Calculated properties

triclinic In5AlP2As4 (P1), Sn on the In site (site 1 of 5), 1 in every 15 substituted | r²SCAN | cell parameter a 4.224 Å | unit-cell edge length b 8.473 Å | cell length c 9.450 Å | average bond length at the dopant site (4 nearest neighbors) 2.626 Å | relative variation of the volume per atom 0.967 %
orthorhombic MnPd11 (Immm), Ni on the Pd site (site 2 of 5), 1 in every 33 substituted | r²SCAN (remark: not the ground state) | cell parameter a 3.906 Å | unit-cell edge length b 7.811 Å | cell length c 11.66 Å | average bond length at the dopant site (12 nearest neighbors) 2.714 Å | relative variation of the volume per atom -0.709 %
VPt3Te8 (P-3m1), Ta substituting for Pt (site 2 of 2), 1 in 9 | rVV10 | cell parameter a 4.060 Å | cell length c 22.92 Å | average bond length at the dopant site (6 nearest neighbors) 2.816 Å | relative variation of the volume per atom 1.471 %
orthorhombic Ca2CuO3 (Immm) | r²SCAN | cell parameter a 3.255 Å | unit-cell edge length b 3.793 Å | cell length c 12.14 Å | mass per unit volume 4.247 g/cm³ | mean distance to the closest neighbouring atom 2.052 Å | mean nearest-neighbor distance dNN(O) 1.927 Å [measured: a = 3.259, b = 3.779, c = 12.239 Å (diffraction, on the paper's own axes), density 4.28 g/cm³ (single crystal, directly measured density)]
monoclinic Cu2Ga2STe3 (C2), Cd on the Cu site, 1 in every 8 substituted | r²SCAN | cell parameter a 13.12 Å | unit-cell edge length b 5.929 Å | cell length c 5.916 Å | mean distance between the dopant and the closest atom 2.570 Å | relative variation of the volume per atom 3.196 %
MnSeO4 (Pnma), N substituting for O (2-fold site), 3.12% N | HSE (remark: not the ground state) | cell parameter a 9.156 Å | unit-cell edge length b 7.108 Å | cell length c 5.044 Å | mean distance between the dopant and the closest atom 1.674 Å | relative variation of the volume per atom -0.644 %
MgMn6Sn6 (P6/mmm) | GGA-PBEsol | cell parameter a 5.362 Å | cell length c 8.792 Å [measured: a = 5.52, c = 9.043 Å (powder XRD)]
rhombohedral Ga4Al3P2As5 (R3m), In on the Ga site (site 3 of 4), 1 in every 12 substituted | r²SCAN | cell parameter a 3.984 Å | cell length c 68.30 Å | average bond length at the dopant site (4 nearest neighbors) 2.586 Å | relative variation of the volume per atom 1.149 %